Calculated properties

compound & space group & system & theory & remark & result & observed \\
\hline
Cd$_3$Se$_2$Te & Cc & (010) surface, 7.6 Å slab & PET-OMat-S (machine-learned potential) & - & surface energy 0.20 J/m2 & - \\
Sc$_4$SiPS$_2$ & I$\bar{4}$m2 & - & GGA-PBEsol & - & density of states within about 0.2 eV of the Fermi level 0.238 states/eV per atom; shear modulus (Hill average) 66.48 GPa; Young's modulus (Hill average) 163.1 GPa; elastic constant C11 240.3 GPa; elastic constant C12 30.79 GPa; elastic constant C13 31.01 GPa & - \\
Sc$_2$CuSe & Cmcm & (001) surface, 11.6 Å slab & r2SCAN meta-GGA & - & work function 3.30 eV & - \\
TaNb$_2$WTe$_8$ & Imm2 & - & r2SCAN+rVV10 & - & formation energy -0.38 eV/atom & - \\
B-V$_2$O$_5$ & - & - & r2SCAN+D3(BJ) & - & calculated widest gap near the Fermi level 1.643 eV; calculated gap between filled and empty levels 1.643 eV & V2O5 (orthorhombic alpha-V2O5, Pmmn): optical gap = 2.47 eV (powder, UV-Vis absorption) \\
Cd3Zn4SSe6 & Cm & Ga substituting for Zn (site 3 of 4), 1 in 12 & r2SCAN meta-GGA & - & calculated widest gap near the Fermi level 1.218 eV; calculated gap between filled and empty levels 0.000 eV & - \\
MgIn2GeO6 & R3 & - & GW (G0W0@r2SCAN) & - & calculated widest gap near the Fermi level 3.679 eV; calculated gap between filled and empty levels 3.679 eV & - \\
Mg$_3$CdZn$_2$Se$_6$ & Cm & neutral vacancy on the Mg sublattice (site 1 of 3), 36-atom supercell, referenced to the pure elements & HSE06 hybrid DFT & doubtful: it includes the strain energy of another functional's geometry & formation energy 5.79 eV & - \\
Ti2Zn5Si & Pbam & (100) surface, 13.7 Å film & GGA-PBEsol & - & density of states within about 0.2 eV of the Fermi level 0.575 states/eV per atom & - \\
Sr2YSbO6 & R-3 & (11-20) surface, 11.7 Å film & r2SCAN meta-GGA & - & electron affinity 2.93 eV & - \\
YCuSi & P-6m2 & (11-20) surface, 12.2 Å film & GGA-PBEsol & - & work function 3.88 eV & - \\
BeCu$_3$Se$_2$Te$_2$ & C2 & - & vdW-DF-cx & - & density of states within about 0.4 eV of the Fermi level 0.589 states/eV per atom & - \\